Computed values

Q: What does DFT (r2SCAN) give for AgCuSbS4 (Imma)?
A: The lattice constant a is 6.985 Å, the unit-cell parameter b is 7.260 Å and the lattice parameter c is 11.40 Å.

Q: What does DFT (r2SCAN) give for MgIr2 (P63/mmc)?
A: The lattice constant a is 5.164 Å and the lattice parameter c is 8.396 Å.
When MgIr2 (P63/mmc) is measured, a = 5.169, c = 8.385 Å (diffraction).

Task: estimate the DFT (r2SCAN) result for HgZnSSe (Cm).
Answer: lattice constant a 7.033 Å, unit-cell parameter b 4.061 Å and lattice parameter c 20.52 Å

Task: estimate the DFT (r2SCAN) result for H substituting for N (site 2 of 3) in Nb4VN5 (P-6m2) (1 in 20).
Answer: lattice constant a 2.910 Å, lattice parameter c 14.23 Å, doped-site bond distance d_avg, averaged over the 6 nearest neighbours 2.247 Å and relative change in mean atomic volume 0.092 %

Task: estimate the DFT (r2SCAN) result for a substitutional In impurity at the Pt site (InPt) in lithium hexahydridoplatinate(IV) (Li₂PtH₆) (Fm3̄m) (site fraction 1/8).
Answer: lattice constant a 6.723 Å, doped-site bond distance d_avg, averaged over the 6 nearest neighbours 1.871 Å and relative change in mean atomic volume 1.445 %

Task: estimate the DFT (r2SCAN) result for a substitutional Mo impurity at the W site (MoW) (3-fold site) in HfWN₂ (P6̄) (16.7% Mo doping).
Answer: lattice constant a 5.232 Å, lattice parameter c 5.820 Å, doped-site bond distance d_avg, averaged over the 3 nearest neighbours 2.022 Å and relative change in mean atomic volume -0.078 %

Task: estimate the DFT (r2SCAN) result for a substitutional Hg impurity at the Al site (HgAl) in Mn₂CoAl (F4̄3m) (site fraction 1/8) (remark: doubtful: the run may have ended in a false, metastable or unconverged electronic or spin state).
Answer: lattice constant a 5.926 Å, doped-site bond distance d_avg, averaged over the 8 nearest neighbours 2.653 Å and relative change in mean atomic volume 0.992 %

Task: estimate the r2SCAN+D3(BJ) result for S substituting for Se (site 4 of 7) in NbW3Se7Te (P3m1) (1 in 21).
Answer: lattice constant a 3.360 Å, lattice parameter c 26.14 Å, doped-site bond distance d_avg, averaged over the 3 nearest neighbours 2.454 Å and relative change in mean atomic volume -0.497 %

Q: What does DFT (r2SCAN) give for Ru substituting for W in WO3 (Pbcn) (1 in 8)?
A: The lattice constant a is 7.453 Å, the unit-cell parameter b is 7.691 Å, the lattice parameter c is 7.334 Å, the doped-site bond distance d_avg, averaged over the 6 nearest neighbours is 1.910 Å and the relative change in mean atomic volume is -3.532 %.

Task: estimate the DFT (r2SCAN) result for L21 TaCo₂Al.
Answer: lattice constant a 5.921 Å
Measurements on it find a = 5.93 Å (L2_1).

Q: What does DFT (r2SCAN) give for AgIn5 (I4/mcm)?
A: The lattice constant a is 7.277 Å and the lattice parameter c is 11.35 Å.

Q: What does DFT (r2SCAN) give for MgCo₆Zn₆ (Immm)?
A: The lattice constant a is 4.838 Å, the unit-cell parameter b is 8.381 Å and the lattice parameter c is 8.442 Å.

Task: estimate the DFT (r2SCAN) result for BaLaTi2O6 (P4/mmm).
Answer: lattice constant a 3.975 Å, lattice parameter c 7.907 Å, calculated density 6.221 g/cc, nearest-neighbor distance averaged over all atoms 2.134 Å and average distance from Ba to its 12 nearest neighbors 2.871 Å

Q: What does hybrid DFT (HSE06) give for RbSb (P21/c)?
A: The lattice constant a is 7.504 Å, the unit-cell parameter b is 7.203 Å and the lattice parameter c is 13.99 Å.
In the lab, RbSb (P21/c) shows a = 7.357, b = 7.134, c = 13.793 Å (293 K, X-ray diffraction, on the paper's own axes).

Q: What does DFT (r2SCAN) give for a substitutional Co impurity at the Fe site (CoFe) in eldfellite (NaFeS₂O₈) (site fraction 1/4) (remark: not the ground state)?
A: The lattice constant a is 8.001 Å, the unit-cell parameter b is 5.199 Å, the lattice parameter c is 7.067 Å, the doped-site bond distance d_avg, averaged over the 6 nearest neighbours is 1.992 Å and the relative change in mean atomic volume is -0.502 %.

Q: What does DFT (r2SCAN) give for ordered Mg₀.₈Zn₀.₂Y (P4/mmm)?
A: The lattice constant a is 3.730 Å, the lattice parameter c is 19.17 Å, the calculated density is 3.780 g/cc, the nearest-neighbor distance averaged over all atoms is 3.239 Å and the shortest interatomic contact is 3.130 Å.

Q: What does DFT (r2SCAN) give for a substitutional Hg impurity at the Cd site (HgCd) in greenockite (cadmium sulfide) (site fraction 1/18)?
A: The lattice constant a is 4.166 Å, the lattice parameter c is 6.771 Å, the doped-site bond distance d_avg, averaged over the 4 nearest neighbours is 2.568 Å and the relative change in mean atomic volume is 0.157 %.

Q: What does hybrid DFT (HSE06) give for Rb₃BiF₆ (R3)?
A: The lattice constant a is 6.834 Å and the lattice parameter c is 16.91 Å.

Q: What does DFT (r2SCAN) give for Mg₄Ag₃In (P4/mmm)?
A: The lattice constant a is 4.648 Å and the lattice parameter c is 7.052 Å.

Task: estimate the DFT (r2SCAN) result for Nb₃AsP₂ (Fdd2).
Answer: lattice constant a 4.777 Å, unit-cell parameter b 14.32 Å, lattice parameter c 11.55 Å, calculated density 6.984 g/cc, nearest-neighbor distance averaged over all atoms 2.552 Å and shortest interatomic contact 2.541 Å

Task: estimate the DFT (r2SCAN) result for a substitutional Mg impurity at the Sn site (MgSn) (next to 3 Ge and 1 Si) in ordered Si₀.₅Ge₀.₂₅Sn₀.₂₅ (P3m1) (site fraction 1/12).
Answer: lattice constant a 4.061 Å, lattice parameter c 20.25 Å, doped-site bond distance d_avg, averaged over the 4 nearest neighbours 2.577 Å and relative change in mean atomic volume -0.463 %

Q: What does DFT (r2SCAN) give for a substitutional In impurity at the Hg site (InHg) (next to 2 Se and 2 Te) in Cd₂Hg₄Se₃Te₃ (Cm) (site fraction 1/12)?
A: The lattice constant a is 7.800 Å, the unit-cell parameter b is 13.55 Å, the lattice parameter c is 7.826 Å, the doped-site bond distance d_avg, averaged over the 4 nearest neighbours is 2.741 Å and the relative change in mean atomic volume is 0.607 %.

Q: What does hybrid DFT (HSE06) give for a substitutional Zn impurity at the Ca site (ZnCa) in dicalcium aluminate (Ca₂Al₂O₅) (Ima2) (site fraction 1/8)?
A: The lattice constant a is 14.27 Å, the unit-cell parameter b is 5.383 Å, the lattice parameter c is 5.226 Å, the doped-site bond distance d_avg, averaged over the 7 nearest neighbours is 2.327 Å and the relative change in mean atomic volume is -1.186 %.

Task: estimate the DFT (r2SCAN) result for a substitutional Pb impurity at the Sb site (PbSb) (4-fold site) in Sr₂Ag₄BiSb₃ (P4̄m2) (site fraction 1/12).
Answer: lattice constant a 4.698 Å, lattice parameter c 12.15 Å, doped-site bond distance d_avg, averaged over the 4 nearest neighbours 3.003 Å and relative change in mean atomic volume 0.241 %

Task: estimate the DFT (r2SCAN) result for a substitutional Bi impurity at the Ti site (BiTi) in Ruddlesden–Popper Sr₃Ti₂O₇ (I4/mmm) (site fraction 1/8).
Answer: lattice constant a 3.940 Å, lattice parameter c 20.65 Å, doped-site bond distance d_avg, averaged over the 6 nearest neighbours 2.150 Å and relative change in mean atomic volume 3.482 %

Task: estimate the DFT (r2SCAN) result for Ni₈Te (I4/mmm).
Answer: lattice constant a 7.574 Å, lattice parameter c 3.612 Å, calculated density 9.571 g/cc, nearest-neighbor distance averaged over all atoms 2.449 Å and shortest interatomic contact 2.411 Å

Q: What does DFT (r2SCAN) give for LiSnS2 (R-3m)?
A: The lattice constant a is 3.786 Å, the lattice parameter c is 18.80 Å, the calculated density is 4.051 g/cc, the nearest-neighbor distance averaged over all atoms is 2.678 Å and the shortest interatomic contact is 2.667 Å.

Task: estimate the DFT (r2SCAN) result for Sr₂CaPt₇Al₂ (C2/m).
Answer: lattice constant a 9.682 Å, unit-cell parameter b 5.592 Å and lattice parameter c 8.985 Å

Q: What does DFT (r2SCAN) give for a substitutional I impurity at the Se site (ISe) (7-fold site) in Rb₂SrSn₂Se₄ (C2/m) (site fraction 1/12)?
A: The lattice constant a is 18.27 Å, the unit-cell parameter b is 4.262 Å, the lattice parameter c is 8.890 Å, the d_avg (doped site to nearest atom) is 3.419 Å and the relative change in mean atomic volume is 3.788 %.

Q: What does DFT (r2SCAN) give for BeV2O6 (C2)?
A: The lattice constant a is 9.164 Å, the unit-cell parameter b is 3.656 Å, the lattice parameter c is 6.300 Å and the lattice angle β of the conventional cell is 92.61 deg.

Task: estimate the HSE06+D3 result for Bi₂Se₂Te (R3m).
Answer: lattice constant a 4.210 Å, lattice parameter c 30.04 Å, calculated density 7.602 g/cc, nearest-neighbor distance averaged over all atoms 2.960 Å and average interlayer spacing 10.01 Å
Experimentally, Bi2Se2Te (skippenite, R-3m) has a density of 7.94 g/cm³ (calculated from X-ray cell).

Task: estimate the DFT (r2SCAN) result for a substitutional Cd impurity at the Sn site (CdSn) in Ruddlesden-Popper barium orthostannate (site fraction 1/5).
Answer: lattice constant a 4.178 Å, lattice parameter c 13.32 Å, doped-site bond distance d_avg, averaged over the 6 nearest neighbours 2.174 Å and relative change in mean atomic volume 0.975 %